2H-SnS2 [P-3m1], sheet, 2 layers
functional: r2SCAN+D3(BJ)
hole effective mass (harmonic mean over directions): 0.448 m₀

tetragonal ordered PbTe₀.₂₅S₀.₂₅Se₀.₅(100) [No. 139], 15.4 Å thick layer
functional: DFT-PBEsol
calculated smallest valence-to-conduction band gap at the same k-point: 0.301 eV

perovskite barium metastannate, neutral vacancy on the barium sublattice, 40-atom cell, μ_i = μ_i(pure element)
functional: MS2
remark: doubtful: it includes the strain energy of another functional's geometry
E_form: 9.5 eV

monoclinic ZrSn₃S₈ [No. 12]
functional: SevenNet-l3i5+D3(BJ) (machine-learned potential)
formation enthalpy: -0.8 eV/atom

Pd [Fm-3m], (001) surface, 7.7 Å film
functional: LDA+SOC
electronic density of states near the Fermi level (within about 0.2 eV): 2.047 states/eV per atom

monoclinic CdBiS₂Br [No. 12]
functional: DFT (LDA)
remark: doubtful: it includes the strain energy of another functional's geometry
formation enthalpy: -0.7 eV/atom

WMoSeTeS2 [P3m1]
functional: r2SCAN+rVV10
average volume per atom: 20 Å^3/atom

tetragonal lanthanum copper oxysulfide (LaCuOS) [No. 129], (100) surface plane, 8.0 Å thick layer
functional: RPBE
IP: 3.9 eV

tetragonal HfNbO₄ [No. 88]
functional: DFT (r2SCAN)
remark: doubtful
electronic density of states near the Fermi level (within about 0.4 eV): 0.604 states/eV per atom

cubic ordered In₀.₇₅Ga₀.₂₅Sb [No. 215]
functional: DFT (r2SCAN)
shear modulus (VRH average): 23.40 GPa
polycrystalline Young's modulus (Hill): 59.25 GPa
c11: 63.79 GPa
c12: 31.38 GPa
c44: 29.94 GPa
frequency of the highest optical mode at Γ in the computed cell: 192.7 cm^-1

trigonal Bi₂SbSe₃ [No. 164], lead atom occupying an antimony lattice site, 1 out of 4
functional: DFT-PBEsol
electronic density of states near the Fermi level (within about 0.4 eV): 0.499 states/eV per atom

monoclinic GaAlO3 [C2/m]
functional: HSE06@PBE
calculated band gap E_g: 5.1 eV
measured: GaAlO3 (alloy, R-3c): band gap = 6.45 eV (film, XPS energy-loss onset)